DFT results

When LiCrTaO4 (#74) is calculated with DFT-r2SCAN, the E_f is -2.52 eV per atom.

When NiAs-type CoS is calculated with DFT-PBE, the magnetic moment per atom is 0.00 μ_B/atom.

We ran RPBE on SrCuAs (P63/mmc) (compare: mixture) and found that its RPBE equilibrium volume is 23.67 A^3/atom and its ΔE_f (RPBE) is -0.768 eV per atom.

We ran r2SCAN+U on Rb2FeO4 (#62) and found that its theoretical smallest valence-to-conduction band separation at the same k-point is 2.26 eV.

When Cs4Co2Fe2O9 (#5) is calculated with r2SCAN+rVV10, the volume per atom is 20.6 A^3/atom.

We ran r2SCAN+rVV10 on Sr2HgP2 (I4/mmm) and found that its volume per atom is 30.6 A^3/atom.

When NiTi3S6 (#148) is calculated with DFT-r2SCAN, the volume per atom is 17.2 A^3/atom. In experiments on it, the volume is 16.95 Å³/atom (diffraction).

We ran DFT-r2SCAN on CsMnHP3O10 (#5) and found that its largest local moment is 3.30 Bohr magnetons, its J_s is 0.00 T and its energy by which FM order is favored over the best competing order is -1 meV per magnetic atom.

We ran DFT-r2SCAN on KCoO2 (#122) and found that its magnetic moment per atom is 0.00 μ_B/atom.

We ran DFT-r2SCAN on HfTaN3 (#161) and found that its ρ is 11.09 g/cm^3, its E_hull (compound itself excluded from the hull) is 39 meV atom⁻¹ and its cohesive energy (E_coh) is 7.25 eV per atom.

We ran DFT-r2SCAN on CaZr3Co2Si4 (#8) (remark: the magnetic order is undecided) and found that its magnetic moment per atom is 0.00 μ_B/atom.

When DyAsTe (Pnma) is calculated with DFT-r2SCAN, the ΔE for Te(s) release is 0.44 eV per atom.

When SrPd2AuSb (#129) is calculated with DFT-r2SCAN, the magnetic moment per atom is 0.00 μ_B/atom.

We ran DFT-r2SCAN on KCH3 (P63mc) and found that its ρ is 1.43 g/cm^3, its E_hull (compound itself excluded from the hull) is 78 meV atom⁻¹ and its cohesive energy (E_coh) is 3.27 eV per atom.

We ran r2SCAN+U on BaNiO2 (R-3m) and found that its largest local moment is 1.70 Bohr magnetons, its J_s is 0.00 T and its energy by which FM order is favored over the best competing order is -1 meV per magnetic atom.

We ran G0W0 with the Wannier-Mott model (from r2SCAN) on sphalerite (ZnS) (remark: with the Wannier-Mott model standing in for that equation) and found that its theoretical optical bandgap at the G0W0/BSE level is 3.68 eV. In the lab, it shows a band gap of 3.7 eV (295 K, optical transmission).

We ran r2SCANh on CaCo4O5 (#60) and found that its volume per atom is 12.6 A^3/atom.

When K2Pb2S3 (#11) is calculated with DFT-PBEsol, the volume per atom is 33.2 A^3/atom.

When Ni9ZnAs2 (#139) is calculated with DFT-r2SCAN (remark: the magnetic order is undecided), the largest local moment is 0.76 Bohr magnetons, the J_s is 0.00 T, the magnitude of the spin polarisation P at the Fermi energy is 0.0 % and the energy by which FM order is favored over the best competing order is 0.0 meV per magnetic atom.

When WTe2 (#11) is calculated with r2SCAN+D4, the E_f is -0.11 eV per atom. When WTe2 (Pmn21) is measured, the formation enthalpy is -38 kJ/mol (single crystal, 298.15 K, fluorine combustion calorimetry).

We ran DFT-HSE06 on K2PdBr4 (#123) and found that its theoretical band gap E_g is 2.46 eV. In experiments on K2PdBr4 (P4/mmm), the optical gap is 1.82 eV (single crystal, 8 K, optical absorption).

We ran r2SCAN+D4 on S2N2 (#14) and found that its theoretical band gap E_g is 3.06 eV.

When CsPt2O3 (P-3m1) is calculated with r2SCAN+rVV10, the magnetic moment per atom is 0.00 μ_B/atom.

We ran DFT-r2SCAN on LiMn3P2 (#115) and found that its ρ is 4.16 g/cm^3, its E_hull (compound itself excluded from the hull) is 82 meV atom⁻¹, its cohesive energy (E_coh) is 3.58 eV per atom and its density of states at the Fermi energy is 0.25 per eV per atom.

When Sc2Sn (#62) is calculated with DFT-r2SCAN, the volume per atom is 23.0 A^3/atom.

We ran PBE linear response, Monte Carlo on Fe3Co2 (#166) (transition: Curie) and found that its linear-response Curie temperature T_C is 1818 K.

We ran r2SCAN+U on NbVF6 (#194) and found that its ρ is 3.25 g/cm^3 and its E_hull (compound itself excluded from the hull) is 72 meV atom⁻¹.

When Mn3O2F2 (Imma) is calculated with r2SCAN+U, the theoretical band gap E_g is 0.96 eV.

When BaFeO4 (Pnma) is calculated with r2SCANh, the theoretical smallest valence-to-conduction band separation at the same k-point is 2.90 eV and the ρ is 4.71 g/cm^3.

When Ge3B4O8S4 (#1) is calculated with DFT-PBE, the ρ is 1.64 g/cm^3 and the cohesive energy (E_coh) is 5.46 eV per atom.

We ran DFT-PBE on LiAuS (P42/ncm) and found that its ρ is 6.79 g/cm^3 and its cohesive energy (E_coh) is 3.29 eV per atom.

When AgSbS2 (C2/c) is calculated with DFT-HSE06, the volume per atom is 22.6 A^3/atom. Measurements on AgSbS2 (Cc) find a volume of 23.17 Å³/atom (diffraction).